First-principles data

GW (G0W0@r²SCAN) gives stannite Cu₂HgSiTe₄ (I4̄2m) (+1.6% uniaxial strain parallel to [100]) a computed direct band gap of 0.450 eV.

hybrid DFT (HSE06) predicts that PtAuBi₃ (P2₁/m) has an average volume per atom of 25.9 A^3/atom.

PET-OMat-S (machine-learned potential) predicts that GaAl₃P₂Sb₂ (P4̄m2) has an enthalpy of formation of -0.32 eV/atom.

DFT (r2SCAN) predicts that BaCaLaNbO₆ (I4̄) has an average high-frequency dielectric constant of 4.458, a n∞ (orientational average) of 2.111 and a signed birefringence (nε − nω) of 0.033.

LAK predicts that AgRuGa (Pmmm) has a mean density of states in a window of roughly ±0.2 eV centred on EF of 0.484 states/eV per atom.

MACE-MPA-0+D3(BJ) (machine-learned potential) gives wolframite-type NiMoO₄ (-2% (001) biaxial strain) (remark: not the ground state) an E_strain of 7.885 meV per atom and an avg. in-plane stress (+ = tension) of -6.039 GPa.

DFT (r2SCAN) gives Lu2RuNi3 (R-3m) a density ρ of 11.57 g/cm^3, a mean NN distance of 2.636 Å, a unit-cell edge length a of 4.958 Å, a length of lattice vector c of 12.68 Å and a ⟨d⟩ from the Ru site to its 6 NNs of 2.552 Å.

hybrid DFT (HSE06) predicts that Mg₂Sc₂MoWO₈ (C2/m) (at 5 gigapascals) (remark: not the ground state) has a computed VBM–CBM gap of 1.67 eV.

r²SCAN+D3(BJ)-ATM+SOC gives BiSF (Pnma) an average volume per atom of 19.1 A^3/atom.

DFT-PBEsol predicts that BaPt₂Cu₂ (I4/mmm) has a bulk resistivity × MFP, basal plane of 28.13 10⁻¹⁶ Ω m², a ρλ along the c-axis of 11.05 10⁻¹⁶ Ω m², a Hill-averaged Poisson ratio of 0.392, a longitudinal wave speed cL in a polycrystal of 3.481 km s⁻¹, a speed of sound (shear waves, polycrystal) of 1.465 km s⁻¹ and a Debye temperature from elastic constants of 184.0 K.

DFT-PBEsol predicts that Ag₂CdSnS₄ (Pm) (+1.5% uniaxial strain parallel to [100]) has an average volume per atom of 24.0 A^3/atom.

When GaSe (P63/mmc) is measured, the volume is 24.24 Å³/atom (diffraction). PET-OMat-S+D3(BJ) (machine-learned potential) gives beta-GaSe an average volume per atom of 24.6 A^3/atom.

DFT-PBEsol predicts that Mg₃Ga (Pm3̄m) has a mean density of states in a window of roughly ±0.2 eV centred on EF of 0.389 states/eV per atom, a Fermi velocity averaged over the Fermi surface of 10.34 10⁵ m/s, an intraband plasma frequency ωp (isotropic average) of 8.021 eV and a mean ρ0 × λ over crystal directions of 8.675 10⁻¹⁶ Ω m².

DSH predicts that Na₂YBiTe₄ (P2/m) (-2% (100) biaxial strain) has a computed VBM–CBM gap of 2.17 eV.

GAM gives CrBr₂Cl (P1) (remark: doubtful: it includes the strain energy of another functional's geometry) an enthalpy of formation of -0.89 eV/atom.

DFT-PBEsol gives Sc2GeS (R-3m) an enthalpy of formation of -1.43 eV/atom.

DFT (r2SCAN) predicts that Mg₃ZrSc₂Pd₆ (Immm) has a lowest Γ-point phonon frequency excluding acoustic modes (imaginary reported as negative) of 61.03 cm-1.

MS2 gives Lu₂Tl₂SSe₃ (P3m1) a computed VBM–CBM gap of 0.97 eV.

rMS-RPBEl predicts that BeGeSb₂ (I4̄2d) has an enthalpy of formation of 0.04 eV/atom.

As measured, CaF2 (Fm-3m) has a volume of 13.58 Å³/atom (diffraction). PBEsol+D3 predicts that CaF₂ (Pnma) has an average volume per atom of 11.9 A^3/atom.

hybrid DFT (HSE06) gives NbWSi (Fmmm) (on the lattice of HfWSi) a computed VBM–CBM gap of 0.00 eV.

DFT (r2SCAN) gives Hf₂IrRh (Fm3̄m) a density ρ of 15.64 g/cm^3, a mean NN distance of 2.822 Å, a unit-cell edge length a of 6.518 Å and a ⟨d⟩ from the Hf site to its 8 NNs of 2.822 Å.

PET-OMat-S+D3(BJ) (machine-learned potential) gives Sn₃Si₂Ge (Imm2) a shear modulus (VRH average) of 33.64 GPa, a modulus of elasticity (Hill average) of 83.63 GPa, a Hill-averaged Poisson ratio of 0.243, an empirically predicted hardness HV of 5.080 GPa, a longitudinal wave speed cL in a polycrystal of 4.503 km s⁻¹ and a speed of sound (shear waves, polycrystal) of 2.624 km s⁻¹.

hybrid DFT (HSE06) gives Pd₅Zn (Cmmm) a mean density of states in a window of roughly ±0.2 eV centred on EF of 0.613 states/eV per atom.

LDA (VWN) gives Ta₃Mn (P4/mmm) a computed VBM–CBM gap of 0.00 eV.

When unstrained NbN (P-6m2) is measured, the volume is 10.44 Å³/atom (diffraction). DFT (LDA) gives WC-type NbN (-2% uniaxial strain parallel to [112̄0]) an average volume per atom of 10.3 A^3/atom.

DFT (r2SCAN) predicts that CsRbCa₂Sb₂ (P4mm) (remark: doubtful) has an electron effective mass of 0.65 mₑ.

optB86b-vdW+SOC gives TiIrCoAl (F4̄3m) a magnetic moment of 0.25 Bohr magnetons per atom.

DFT (r2SCAN) predicts that LiZn₂GaAl (F222) has a length of lattice vector c of 11.94 Å, a density ρ of 4.479 g/cm^3, a mean NN distance of 2.590 Å and a mean nearest-neighbour (NN) distance of lithium for a coordination number of 16 of 3.246 Å.

MACE-MPA-0 (machine-learned potential) predicts that SrAg₂Al (R3m) has a C44 of 10.38 GPa, a Hill-averaged Poisson ratio of 0.291, a longitudinal wave speed cL in a polycrystal of 3.347 km s⁻¹, a speed of sound (shear waves, polycrystal) of 1.818 km s⁻¹ and a Debye temperature from elastic constants of 203.4 K.

DFT (r2SCAN) gives WB₄ (P6₃/mmc) a mean density of states in a window of roughly ±0.2 eV centred on EF of 0.097 states/eV per atom, a shear modulus (VRH average) of 229.3 GPa, a modulus of elasticity (Hill average) of 550.4 GPa, a C11 of 569.5 GPa, a C12 of 123.6 GPa and a C13 of 109.2 GPa.

DFT-PBEsol gives Rh₂CuAl₄ (P4/mmm) a lowest Γ-point phonon frequency excluding acoustic modes (imaginary reported as negative) of 109.2 cm-1, a phonon-limited in-plane resistivity ρab at 300 K of 12.88 μΩ-cm, a c-axis ρe-ph at 300 K of 15.51 μΩ-cm, an e-ph coupling constant of 0.540 and an electron mean free path (EMFP) at 300 K of 7.154 nm.